Calculated properties

At the r2SCAN level, orthorhombic Fe4 Mn1 Pt3 [Pmmm] shows a net magnetic moment μ of 2.2 μ_B/atom.
At the PBEsol level, monoclinic Ni1 Pd1 Pt2 Si4 [Pm] shows a calculated band gap Eg of 0.0 eV.
According to r2SCAN+D3(BJ), orthorhombic nitrogen [Immm] (pressurized to 6 GPa) has an electron effective mass m* of 1.27 m0.
According to WC, monoclinic Al1 Ga2 P3 [Cm] (pressurized to 3 GPa) has a hole conductivity effective mass (directional harmonic mean) of 0.320 m0.
At the HSE12s level, tetragonal Ge2 Mn2 Np1 [I4/mmm] (remark: not the ground state) shows a net magnetic moment μ of 2.5 μ_B/atom.
At the HSE06 level, cubic lead(II) selenide [Pm-3m] (pressurized to 6 GPa) shows a volume of 24 Å3/atom. As measured, PbSe (Fm-3m) at ambient pressure has a volume of 28.67 Å³/atom (298 K, diffraction).
According to PBEsol+DMFT, monoclinic O6 Ru2 Sb1 Sc1 [C2/m] has a largest lasting magnetic moment of any d shell in the paramagnetic regime of 0.370 Bohr magnetons, a largest instantaneous d-shell magnetic moment of 1.491 Bohr magnetons and a mass enhancement m*/m of 1.419.
At the HSE06 level, SrHgIn3 [I4mm] shows a calculated band gap Eg of 0.0 eV.
According to LDA, orthorhombic C6H2Br2N2O [P2_12_12_1] (remark: doubtful) has a hole conductivity effective mass (directional harmonic mean) of 5.627 m0.
According to HSE06+D3(BJ), triclinic C10H8Br2F2Sb2Pt [P-1] has a calculated direct band gap of 0.702 eV.
According to HSE06, Rb2CdPbTe4 [P42/mcm] has a calculated band gap Eg of 0.0 eV.
At the PET-OMat-S (machine-learned potential) level, hexagonal Co1 La6 Sn2 [P-62m] shows an elastic tensor component C44 of 11.26 GPa, a Poisson's ratio νH in the Hill approximation of 0.371, a vL (polycrystal) of 2.903 km s⁻¹, a transverse acoustic velocity vT in polycrystalline form of 1.314 km s⁻¹ and a Debye temperature ΘD from the average sound velocity of 140.7 K.